Computed values

Formula & Space group & System & Functional & Remark & Result & expt. \\
\hline
Fe$_{2}$YLaCGe$_{2}$ & No. 8 & (010) surface, 4.0 Å thin film & HSEsol & doubtful: it includes the strain energy of another functional's geometry & specific surface energy 1.92 J m-2 & - \\
Sr-åkermanite (MgSr$_{2}$Si$_{2}$O$_{7}$) & - & - & hybrid DFT (HSE06) & - & calculated largest energy gap near the Fermi level 6.308 eV; calculated energy separation between the highest filled and lowest empty states 6.308 eV & optical gap 7.0 eV (roughly, between 10 K and room temperature, from the excitation spectra of Eu²⁺) \\
TiVO4 & P21/m & (001) surface, 17.9 Å film & DFT-PBEsol & - & magnetic moment per atom 0.17 Bohr magnetons per atom & - \\
ZrHf$_{2}$S$_{4}$Se$_{2}$ & No. 8 & - & PET-OMat-S+D3(BJ) (machine-learned potential) & - & isotropic shear modulus μ (Hill approximation) 26.27 GPa; Young's modulus E in the Hill approximation 63.97 GPa; ν$_{H}$ 0.218 & - \\